Simulation summary

Within LDA, GaIn2P3 (#44) is found to have a calculated smallest direct gap of 0.844 eV.

LiScS2 (R-3m) was studied in HSE06, where its calculated smallest direct gap equals 3.644 eV.

HfPdSe4 (#10) ((100) plane strained biaxially by +3%) was studied in LAK (remark: doubtful), where its density of states within about 0.2 eV of the Fermi level equals 0.145 states/eV per atom.

As5O9Tl3 (#157) was studied in SevenNet-l3i5 (machine-learned potential), where its volume equals 22.6 Å³ per atom.

Within GLLB-SC, GaKSe2 (#122) ((001) plane strained biaxially by +0.8%) is found to have a calculated smallest direct gap of 3.208 eV.

B2 MgY (#221) (starting prototype: CsCl) was studied in r2SCAN, where its Poisson's ratio (Hill average) equals 0.246.

An isolated sheet of SSeSn (ε_biax = +3% in plane) was studied in PET-OMat-S (machine-learned potential), where its energy relative to the unstrained cell equals 16.47 meV/atom and its mean in-plane stress, positive in tension equals 1.980 N/m.

Al3NiRu4Ti2 (#99) was studied in PET-OMat-S (machine-learned potential), where its elastic constant C44 equals 85.34 GPa.

Cd2O6SnTi (#146) ((0001) plane strained biaxially by -0.8%) was studied in PBEsol, where its calculated smallest direct gap equals 2.379 eV.

CrHf4N6Nb (#164) (under uniaxial strain of -1.2% in the [0001] direction) was studied in PBEsol, where its lattice constant a equals 3.161 Å, its lattice constant c equals 14.74 Å, its density equals 12.28 g/cm³, its mean distance to the nearest neighbour equals 2.180 Å, its shortest distance from Nb to its first shell of neighbours equals 2.224 Å and its longest distance from Nb to its first shell of neighbours equals 2.224 Å.

Li2NbSe6Ta (#146) was studied in LDA, where its electron effective mass equals 0.33 electron masses.

ZrWAl6 (C2/m) (+2% biaxial strain in the (001) plane) was studied in r2SCAN, where its calculated band gap equals 0.00 eV.

Within LAK, Nb2Si5Ta2W (#166) is found to have a density of states within about 0.2 eV of the Fermi level of 0.552 states/eV per atom.

willemite-II trisilicon tetranitride (uniaxially strained by +3% along [001], zero transverse strain) was studied in PBE, where its calculated smallest direct gap equals 4.082 eV. Experimentally, unstrained Si3N4 (γ, spinel, Fd-3m) has a band gap of 5.05 eV.

C7PbSi6 (#160) was studied in MACE-MPA-0 (machine-learned potential), where its volume equals 11.7 Å³ per atom.

Within MACE-MPA-0 (machine-learned potential), Au4O4V (#121) is found to have a volume of 16.0 Å³ per atom.

Ga2GeSe2Te2 (#119) was studied in r2SCAN, where its volume equals 24.7 Å³ per atom.

Within LDA, L12 Rh3Ta (#221) is found to have a density of states within about 0.2 eV of the Fermi level of 0.518 states/eV per atom and a mean Fermi velocity of 5.454 10⁵ m/s.

Within r²SCAN+rVV10, CsH4LiO5S (#8) ((001) plane strained biaxially by -1.5%) is found to have a calculated smallest direct gap of 5.393 eV.

wurtzite gallium monophosphide ([0001], [11-20] shear strain component = +1.8%) was studied in revPBE, where its calculated band gap equals 1.29 eV. Experiment gives GaP (P63mc) a band gap of 2.19 eV (nanostructure, film, 10 K, photoluminescence excitation).

C3Eu2Ga2Mn15 (#166) was studied in PBE+U, where its lattice constant a equals 8.754 Å and its lattice constant c equals 12.69 Å.

Within PET-OMat-S (machine-learned potential), HfVTiN3 (P-3m1) (P-3m1 order with 33% unlike pairs) is found to have a bulk modulus of 247 GPa.

ordered Mg0.5Hg0.5Te5 (#12) was studied in r2SCAN, where its density of states within about 0.4 eV of the Fermi level equals 0.283 states/eV per atom.

Within PET-OMat-S (machine-learned potential), BaSrCd4Si4 (Cm) (+3% biaxial strain in the (001) plane) is found to have a volume of 25.0 Å³ per atom.